Computed values

According to PBEsol, ZrTiTa2N4 (space group Pmm2) (+2% biaxial strain in the (001) plane) has a volume of 10.8 Å³/atom. At the r2SCAN level, orthorhombic Pt2CoPdNi4Si4 (space group Amm2, orthorhombic) (biaxial ε∥ = -0.5%, (001) plane) shows a volume of 12.1 Å³/atom. At the PBEsol level, hexagonal LiSr2AgP2 (space group P-6m2, hexagonal) shows a volume of 22.1 Å³/atom. According to PBEsol, tetragonal GeSe2 (space group I-42d, tetragonal) (biaxial ε∥ = -1%, (110) plane) has a volume of 26.6 Å³/atom. According to LDA, hexagonal SrRu2O6 (space group P6_3/mcm, hexagonal) has a volume of 13.0 Å³/atom. At the PBEsol level, monoclinic CuHg2AlSe4 (space group Cm, monoclinic) (+1% [001] uniaxial strain) shows a volume of 25.0 Å³/atom. According to PET-OMat-S (machine-learned potential), cubic PdSi (space group Pm-3m, cubic) has a volume of 14.3 Å³/atom. When PdSi (Pnma) is measured, the volume is 14.65 Å³/atom (diffraction). At the PBEsol level, kesterite Cu2ZnGeS4 (-3% [110] uniaxial strain) shows a volume of 18.1 Å³/atom. According to HISS, orthorhombic HfTiVN4 (space group Cmc2_1, orthorhombic) has a volume of 9.8 Å³/atom. According to r2SCAN, orthorhombic ScCoZn (space group Imma, orthorhombic) has a volume of 14.6 Å³/atom. According to r2SCAN, rhombohedral HgSe (space group R3m, rhombohedral) has a volume of 29.7 Å³/atom. Experimentally, HgSe (F-43m) has a volume of 27.98 Å³/atom (diffraction). At the r2SCAN level, monoclinic Tl2BiO5 (space group C2/c, monoclinic) shows a volume of 15.3 Å³/atom. According to EAM (force field), C14 Laves phase TaCo2 (+4.5% [11-20] uniaxial strain) has a volume of 13.2 Å³/atom. As measured, unstrained TaCo2 (Fd-3m) has a volume of 12.59 Å³/atom (diffraction). According to r2SCAN, tetragonal AuAg (space group I4_1/amd, tetragonal) (input structure in space group I41/amd) has a volume of 17.4 Å³/atom. According to r2SCAN, tetragonal Ti2FeIr2CuGa2 (space group P-4m2, tetragonal) (biaxial ε∥ = -1%, (001) plane) (remark: doubtful) has a volume of 13.7 Å³/atom. At the GAM level, tetragonal Ta8Mo (space group I4/mmm, tetragonal) shows a volume of 18.0 Å³/atom. According to SevenNet-0+D3(BJ) (machine-learned potential), BaSrZr2O6 (space group Amm2) (+2% biaxial strain in the (100) plane) has a volume of 15.3 Å³/atom. According to PET-MAD-S 1.6 (machine-learned potential), orthorhombic PdSn (space group Pnma, orthorhombic) (+1.5% [100] uniaxial strain) has a volume of 19.6 Å³/atom. Experiment gives unstrained PdSn (Pnma) a volume of 18.74 Å³/atom (diffraction). According to PBEsol, monoclinic La6SbBi5 (space group C2/m, monoclinic) has a volume of 34.9 Å³/atom. At the SevenNet-0 (machine-learned potential) level, hexagonal MnCo3 (space group P6_3/mmc, hexagonal) (remark: doubtful: it relaxed to a cell whose proportions differ from the given one's by over 8%) shows a volume of 10.5 Å³/atom. According to PET-OMAD-S (machine-learned potential), rhombohedral NbPt (space group R-3m, rhombohedral) has a volume of 16.1 Å³/atom. At the MACE-MPA-0 (machine-learned potential) level, Cu4Zn3 (space group I4/mmm) shows a volume of 13.0 Å³/atom. According to PET-OMat-S (machine-learned potential), MnAu5 (space group Amm2) (remark: not the ground state) has a volume of 17.6 Å³/atom. At the PBEsol level, hexagonal HfCuSn (space group P6_3/mmc, hexagonal) shows a volume of 17.8 Å³/atom.